{"formula": "CuSiO3(20-1) surface", "sg": "C2/m, #12", "xc": "r2SCAN+rVV10", "energy of adsorption of H2O using the density functional chosen for this attempt [eV]": -0.42}
{"formula": "Ba3PaTa5O18", "sg": "P321, #150", "xc": "DFT-r2SCAN", "modulus of elasticity in shear [GPa]": 36, "elastic modulus [GPa]": 95}
{"formula": "GaTa52Se27", "sg": "P1", "xc": "r2SCAN+D4", "enthalpy of formation [eV/atom]": -0.50}
{"formula": "SrGd11Cu3ZrO24", "sg": "P1, #1", "xc": "DFT-HSE06", "V/N [Å³/atom]": 13.7}
{"formula": "MgGeTeO6", "sg": "P4_2nm, #102", "xc": "r2SCAN+rVV10", "V/N [Å³/atom]": 10.2}
{"formula": "Lu2ZnSe4", "sg": "R-3m, #166", "case": "neutral vacancy on the Se sublattice, Se-rich conditions", "xc": "DFT-r2SCAN", "E_form [eV]": 3.77}
{"formula": "Mo7(PO4)6", "sg": "P-1, #2", "case": "neutral vacancy on the Mo sublattice", "xc": "r2SCAN+U", "vacancy-induced change in total magnetic moment [μB]": 4}
{"formula": "Sc2W5B7", "sg": "Cmcm, #63", "xc": "DFT-r2SCAN", "V/N [Å³/atom]": 10.8}
{"formula": "LiMgSbO4", "sg": "P4_122, #91", "xc": "DFT-r2SCAN", "crystal density [g/cm³]": 4.61, "formation energy ΔE_cp relative to the most competing phases [meV/atom]": 21, "cohesive energy E_c [eV/atom]": 4.63}
{"formula": "Cs2AgScF6", "sg": "Fm-3m, #225", "xc": "r2SCAN+rVV10", "magnetic moment [μB/atom]": 0.00}
{"formula": "Mg3Si2O5(OH)4", "sg": "P31m", "xc": "DFT-HSE06", "V/N [Å³/atom]": 10.1, "lab value": "volume 9.95 Å³/atom (293 K, diffraction)"}
{"formula": "NpS2", "sg": "P-3m1, #164", "xc": "r2SCAN+rVV10", "enthalpy of formation [eV/atom]": -1.73}
{"formula": "HgBe3Te4", "sg": "P-43m", "xc": "r2SCAN+rVV10", "crystal density [g/cm³]": 6.06, "formation energy ΔE_cp relative to the most competing phases [meV/atom]": 57, "cohesive energy E_c [eV/atom]": 3.13}
{"formula": "Fe2Ni3Al", "sg": "P4/mmm", "xc": "DFT-r2SCAN", "V/N [Å³/atom]": 11.4}
{"formula": "TlSr7Ag8SiO4(AsO4)7", "sg": "Cm, #8", "xc": "r2SCANh", "enthalpy of formation [eV/atom]": -1.78}
{"formula": "Pb11GdSbTe17", "sg": "P1, #1", "xc": "r2SCAN+rVV10", "remark": "the magnetic order is undecided", "magnetic moment [μB/atom]": 0.23}
{"formula": "orthorhombic SrIrO3", "xc": "DFT-r2SCAN", "enthalpy of formation [eV/atom]": -1.79}
{"formula": "Ag2MgGeO4", "sg": "P2/m, #10", "xc": "DFT-r2SCAN", "crystal density [g/cm³]": 6.55, "formation energy ΔE_cp relative to the most competing phases [meV/atom]": -18, "cohesive energy E_c [eV/atom]": 4.38}
{"formula": "Ag3TaTe4", "sg": "P-43m, #215", "case": "H interstitial", "xc": "r2SCAN, against HSE06's band edges", "donor level below the CBM [eV]": 1.38, "acceptor ionization energy [eV]": 0.77, "trap depth of the deepest defect level, relative to the nearest band edge [eV]": 0.77, "formation energy of interstitial H⁺ with the Fermi level at the valence band maximum (H2 gas reference) [eV]": 1.46}
{"formula": "Mn6TiO8", "sg": "Fm-3m, #225", "xc": "DFT-HSE06", "computed band gap [eV]": 3.40}
{"formula": "NiSn", "sg": "P6_3/mmc, #194", "xc": "DFT-r2SCAN", "magnetic moment [μB/atom]": 0.00}
{"formula": "ZrTiFeNiSb2", "sg": "I2_12_12_1, #24", "xc": "r2SCAN+rVV10", "modulus of elasticity in shear [GPa]": 82, "elastic modulus [GPa]": 207}
{"formula": "CsLaAu2Sb2", "sg": "P6_3/mmc, #194", "xc": "DFT-r2SCAN", "crystal density [g/cm³]": 7.83, "formation energy ΔE_cp relative to the most competing phases [meV/atom]": -21, "cohesive energy E_c [eV/atom]": 3.64, "N(E_F) [per eV per atom]": 0.16}
{"formula": "Na2Li7Sb3", "sg": "P-3m1", "xc": "the study of doping limits (r2SCAN, against HSE06's band edges)", "upper limit of the Fermi level under n-type doping, measured down from the CBM [eV]": 0.25}
{"formula": "Al8Si", "sg": "I4/mmm, #139", "xc": "DFT-r2SCAN", "V/N [Å³/atom]": 15.6}
{"formula": "Zn(OH)F", "sg": "P2_12_12_1, #19", "xc": "DFT-HSE06", "computed smallest direct gap [eV]": 5.28, "crystal density [g/cm³]": 4.62}
{"formula": "KTlLa2Th2Ti2O12", "sg": "Pmma, #51", "xc": "DFT-r2SCAN", "V/N [Å³/atom]": 15.1}
{"formula": "K3BiO3", "sg": "P213", "xc": "DFT-HSE06", "computed smallest direct gap [eV]": 4.48}
{"formula": "Pd5Tl(001) surface", "sg": "C2/m, #12", "case": "slab: large", "xc": "RPBE", "H adsorption energy (RPBE) [eV]": 0.01, "S adsorption energy (RPBE) [eV]": -0.12, "ΔE_H* − ΔE_S* (RPBE) [eV]": 0.13}
{"formula": "K3NaO(210) surface", "sg": "Pm-3m, #221", "xc": "DFT-r2SCAN", "E_vac − E_F [eV]": 2.13}
{"formula": "Y7NiPd2", "sg": "Cmc2_1, #36", "xc": "DFT-r2SCAN", "magnetic moment [μB/atom]": 0.23}
{"formula": "AgRh2Se4", "sg": "C2/m", "xc": "r2SCAN+rVV10", "crystal density [g/cm³]": 7.76, "formation energy ΔE_cp relative to the most competing phases [meV/atom]": 16, "cohesive energy E_c [eV/atom]": 4.09}